BiTe3 (R3m) was studied in DFT-r2SCAN, where its calculated energy band gap equals 0.00 eV.

Within RPBE, HfZrO4 (P-4m2) (biaxially strained by -3% in the (001) plane) is found to have a calculated min. direct gap of 4.609 eV.

Within EAM (force field), TiWAl6 (Cmmm) (remark: doubtful: it relaxed to a cell whose proportions differ from the given one's by over 8%) is found to have a shear modulus (VRH average) of 27.26 GPa, a Young's modulus E in the Hill approximation of 74.42 GPa, a Poisson's ratio (Hill) of 0.365, a longitudinal sound velocity v_l (polycrystalline) of 5.131 km/s, a S-wave velocity of the polycrystalline material of 2.365 km/s and a Debye temperature from elastic constants of 309.9 K.

Cs2PtAuO6 (Fm-3m) (P = 15 GPa) was studied in DFT-PBEsol, where its average DOS within approximately ±0.2 eV of the Fermi level equals 0.957 states/eV per atom.

MgAgZnPb (F-43m) was studied in optB88-vdW (remark: doubtful: it includes the strain energy of another functional's geometry), where its ΔH_f equals 0.09 eV atom⁻¹.

Within EAM (force field), FePd4 (R-3m) is found to have a shear modulus (VRH average) of 53.41 GPa, a Young's modulus E in the Hill approximation of 146.3 GPa, an elastic stiffness constant C11 of 282.2 GPa, an elastic stiffness constant C12 of 154.3 GPa, an elastic stiffness constant C13 of 132.7 GPa and an elastic stiffness constant C33 of 283.5 GPa.

Within DFT (LDA), Hg6S2SeTe3 (Cm) (lattice fixed to that of Cd6S2SeTe3) is found to have a mean distance to the closest neighbouring atom of 2.597 Å and a ⟨d_NN⟩ (Hg site, 4-fold coordination) of 2.664 Å.

KLiTaNbO6 (R3) was studied in SevenNet-l3i5+D3(BJ) (machine-learned potential), where its V/N equals 13.0 Å³ per atom.

Ta3NbC4 (Cmmm) was studied in revPBE, where its average DOS within approximately ±0.4 eV of the Fermi level equals 0.314 states/eV per atom.

Within DFT-r2SCAN, Sc5InN6 (P2/m) (biaxially strained by +2.4% in the (001) plane) is found to have a V/N of 12.0 Å³ per atom.

GaAlN2 (P3m1) (P3m1 order with 50% unlike pairs) was studied in HSE06@PBE, where its calculated energy band gap equals 3.99 eV.

Within mBJ, Ga2SeS (P63mc) (+2% strain along [1-100], no Poisson relaxation) is found to have a hole effective mass m_h* harmonically averaged over directions of 0.481 m_e.

Within DFT-PBEsol, Pb3HfZr2O9 (Cmmm) is found to have a lattice parameter a of 5.839 Å, a lattice constant b of 17.64 Å, a c-axis length of 4.114 Å, a mass density of 8.828 g/cm^3 and a mean distance to the closest neighbouring atom of 2.181 Å.

Ni2Si (Fm-3m) was studied in DFT-r2SCAN, where its min. optical phonon freq. at Γ (imag. as negative) equals 250.0 cm^-1.

Within DFT-PBEsol, ZrNbO4 (R-3m) (ε_[11-20] = -1.5%, uniaxial) is found to have a V/N of 10.4 Å³ per atom.

Within TPSS, Ba2TiRuO6 (P4/mmm) (biaxially strained by -1% in the (001) plane) is found to have an average DOS within approximately ±0.2 eV of the Fermi level of 0.311 states/eV per atom and a spin polarization near the Fermi level of 23.32 %.

ZrWSiN (R3m) (at 10 GPa) was studied in PET-MAD-S 1.6 (machine-learned potential) (remark: doubtful: it relaxed to a cell whose proportions differ from the given one's by over 8%), where its V/N equals 13.2 Å³ per atom.

Within DFT-PBEsol, Hf3Ge2 (P4/mbm) (biaxially strained by -3% in the (110) plane) is found to have a calculated energy band gap of 0.00 eV. Experiment gives unstrained Hf3Ge2 (P4/mbm) a band gap of 0 eV (metallic, no gap).

Y2Al5BN8 (P3m1) (P = 6 GPa) was studied in vdW-DF-C09, where its effective mass of electrons equals 0.38 m_e.

Within DFT (LDA), rhombohedral Bi2Se3 (R-3m) (biaxially strained by +1% in the (0001) plane) is found to have a V/N of 27.5 Å³ per atom. In experiments on unstrained Bi2Se3 (R-3m), the volume is 28.38 Å³/atom (diffraction).

Within DFT-r2SCAN, La5ScO9 (Cm) is found to have a V/N of 16.0 Å³ per atom.

Within GW (G0W0@PBE), scheelite ZrGeO4 is found to have a calculated energy band gap of 5.79 eV.

Within PET-OMAD-S (machine-learned potential), LiOsO3 (R-3c) is found to have a V/N of 9.7 Å³ per atom.

Within PET-OMat-S (machine-learned potential), In2Ga2PAs3 (Pm) is found to have a min. optical phonon freq. at Γ (imag. as negative) of 47.93 cm^-1.

Within MACE-MPA-0 (machine-learned potential), ZnCdGa4O8 (F-43m) is found to have a min. optical phonon freq. at Γ (imag. as negative) of 119.6 cm^-1.

thiogallate-type CdAl2S4 (P = 2 GPa) was studied in DFT-PBE, where its calculated min. direct gap equals 2.961 eV. In experiments on CdAl2S4 (I-4), the optical gap is 3.94 eV (assuming a direct transition, at 85 K, from optical transmittance and reflectance, on a single crystal).

Within rVV10, InGaSSe (P-6m2) is found to have an effective mass of electrons of 0.07 m_e.

Sb2SSeTe (R3m) was studied in PET-MAD-S 1.6+D3(BJ) (machine-learned potential), where its shear modulus (VRH average) equals 18.17 GPa, its Young's modulus E in the Hill approximation equals 45.22 GPa, its elastic stiffness constant C11 equals 76.88 GPa, its elastic stiffness constant C12 equals 23.57 GPa, its elastic stiffness constant C13 equals 18.91 GPa and its elastic stiffness constant C33 equals 26.91 GPa.

Within MACE-MPA-0 (machine-learned potential), an isolated sheet of WMo2S6 is found to have a ΔH_f of -0.87 eV atom⁻¹.

Nb5N6 (P63/mcm) (+3% biaxial strain in the (11-20) plane) was studied in DFT (LDA), where its calculated energy band gap equals 0.00 eV.

Within rev-vdW-DF2, HfSnS4 (P3m1) (+1.5% shear strain between [1-100] and [11-20]) (remark: doubtful) is found to have an effective mass of electrons of 0.56 m_e.

cubic ZnS was studied in DFT-HSE06, where its calculated min. direct gap equals 3.242 eV. As measured, it has a band gap of 3.8 eV (cubic, single crystal).